Calculated properties

compound, space group, system, experiment, functional, remark, result
RaSnCl6, R-3, -, -, MS1, -, theoretical Eg^dir 3.303 eV
C8H4Br2O2, C2/c, -, "a = 17.33, b = 3.9, c = 13.887 Å (single crystal, 200 K, single-crystal X-ray diffraction, on the paper's own axes)", r2SCAN+D3(BJ), -, lattice constant a 17.16 Å; unit-cell edge length b 3.844 Å; c-axis length 13.85 Å; ρ 2.345 g/cm^3; average nearest-neighbor distance 1.282 Å; lattice angle β of the conventional cell 115.2 deg
Ti6NiPt, Pm-3, -, -, GGA-PBEsol, -, "near-Fermi-level density of states (DOS, window half-width ≈ 0.2 eV) 1.255 states/eV per atom"
C12H12N2Se2, P-1, -, -, PET-MAD-S 1.6+D3(BJ) (machine-learned potential), -, mean atomic volume 11 A^3/atom
H6MgSn, R-3, -, -, r²SCAN, -, single-crystal elastic constant C13 15.10 GPa; single-crystal elastic constant C33 69.52 GPa; single-crystal elastic constant C44 33.89 GPa; longitudinal sound speed in the polycrystalline material 4.444 km/s; isotropic aggregate VS 2.985 km/s; θD from the mean sound velocity 439.2 K
K2NiO4Pb, P2/m, nonmagnetic calculation, -, HISS, doubtful: it includes the strain energy of another functional's geometry, E − E(FM start) 2049 meV per Ni atom
FeGe2, I4/mcm, +0.75% uniaxial strain along [001], "unstrained FeGe2 (I4/mcm): band gap = 0 eV (metallic, no gap)", r2SCAN-L, -, theoretical bandgap 0.0 eV
AlV5, C2/m, -, -, BEEF-vdW, -, mean atomic volume 14 A^3/atom
Se2Te4Zr3, P-3m1, "(0001) in-plane biaxial strain of -2.25%, no out-of-plane cell relaxation", -, SOGGA, -, "near-Fermi-level density of states (DOS, window half-width ≈ 0.2 eV) 0.310 states/eV per atom"
Cu2PbSiTe4, I222, -, -, optB88-vdW, doubtful: it includes the strain energy of another functional's geometry, ΔHf 0.0 eV atom⁻¹
ordered In0.75Al0.25As0.5Sb0.5, P3m1, -, -, MACE-MPA-0 (machine-learned potential), -, mean atomic volume 31 A^3/atom
Bi2ScTe4, R-3m, -, -, rVV10, -, ΔHf -0.4 eV atom⁻¹
AgC2Li, P-6m2, (0001) plane strained biaxially by +1.5%, -, HSE06+BSE, -, electron–hole binding energy of the lowest direct excitonic state 0.454 eV; lowest bright exciton energy 2.974 eV; index of refraction n at a wavelength of 589 nm accounting for electron-hole attraction 2.389
InCuO, P21/m, -, -, SevenNet-0 (machine-learned potential), doubtful: it relaxed to a cell whose proportions differ from the given one's by over 8%, Hill shear modulus 5.92 GPa; E_VRH 17.00 GPa; VRH Poisson's ratio 0.435; longitudinal sound speed in the polycrystalline material 2.837 km/s; isotropic aggregate VS 0.959 km/s; θD from the mean sound velocity 127.0 K
FeSi2, Cmce, +3% biaxial strain in the (100) plane, -, PET-MAD-S 1.6 (machine-learned potential), -, strain-induced change in total energy 25.42 meV atom⁻¹; mean in-plane stress σ∥ (positive = tensile) 10.96 GPa
Co2CrGe, P4/mmm, -, -, WC, doubtful: the smearing may have much effect on the result, net magnetization 1.0 μB/atom
Ti5W, Amm2, -, -, GGA-PBEsol, -, "near-Fermi-level density of states (DOS, window half-width ≈ 0.2 eV) 1.461 states/eV per atom"
LiMnOSb, Pmma, -, -, r²SCAN, -, ρ 5.001 g/cm^3; average nearest-neighbor distance 2.116 Å; lattice constant a 6.035 Å; unit-cell edge length b 3.248 Å; c-axis length 6.763 Å; Sb-site bond length averaged over the 15 nearest neighbours 3.157 Å
Fe3Re5, Cmmm, -, -, MACE-MPA-0 (machine-learned potential), -, mean atomic volume 13 A^3/atom
CuNiRh4, P3m1, -1.6% uniaxial strain parallel to [0001], -, r²SCAN, -, theoretical bandgap 0.0 eV
Mn2S3, R-3c, "(0001) in-plane biaxial strain of -1.5%, no out-of-plane cell relaxation", -, GGA-PBEsol, -, "near-Fermi-level density of states (DOS, window half-width ≈ 0.2 eV) 0.548 states/eV per atom; maximum site-projected spin moment 1.935 μ_B; strain-induced change in total energy 5.723 meV atom⁻¹; mean in-plane stress σ∥ (positive = tensile) -3.956 GPa"
MoCoSi, Pnma, -, -, PET-OMat-S (machine-learned potential), -, ΔHf -0.5 eV atom⁻¹
B3Ga3P2Sb4, Cm, -, -, r²SCAN, -, mean atomic volume 20 A^3/atom
MgSe3Sr2, Immm, -, -, HSE, -, ΔHf -1.9 eV atom⁻¹
AlO5Ti2, Cmcm, -, -, GGA-PBEsol, -, ΔHf -3.0 eV atom⁻¹
Fe5Si, P4/mmm, -, -, GGA-PBEsol, doubtful: it relaxed to a cell whose proportions differ from the given one's by over 8%, "near-Fermi-level density of states (DOS, window half-width ≈ 0.2 eV) 1.042 states/eV per atom; spin polarisation near the Fermi level 41.51 %; Hill shear modulus 104.4 GPa; E_VRH 269.4 GPa; single-crystal elastic constant C11 284.0 GPa; single-crystal elastic constant C12 166.5 GPa"
Y2Zr2BiSb, Cmcm, -, -, GGA-PBEsol, -, "near-Fermi-level density of states (DOS, window half-width ≈ 0.4 eV) 0.894 states/eV per atom"
Mn2AgSnS4, I-4, -, -, r²SCAN, -, ΔHf -0.7 eV atom⁻¹
Hf4ZrSe10, -, "sheet, +0.75% biaxial strain in its plane", -, r²SCAN, -, ionisation energy 6.0 eV
In3Pd4, I4/mmm, at the lattice parameters of Ag4In3, -, r²SCAN, doubtful, "near-Fermi-level density of states (DOS, window half-width ≈ 0.2 eV) 0.398 states/eV per atom"
ordered CuLuSe1.75S0.25, Imm2, -, -, PET-MAD-S 1.6 (machine-learned potential), without LO-TO splitting, highest phonon wavenumber at q = 0 (without LO–TO splitting) 311 1/cm
Cu2SbY, P6_3/mmc, -, -, PET-OMat-S (machine-learned potential), -, single-crystal elastic constant C44 41.91 GPa; VRH Poisson's ratio 0.330; longitudinal sound speed in the polycrystalline material 4.125 km/s; isotropic aggregate VS 2.077 km/s; θD from the mean sound velocity 259.7 K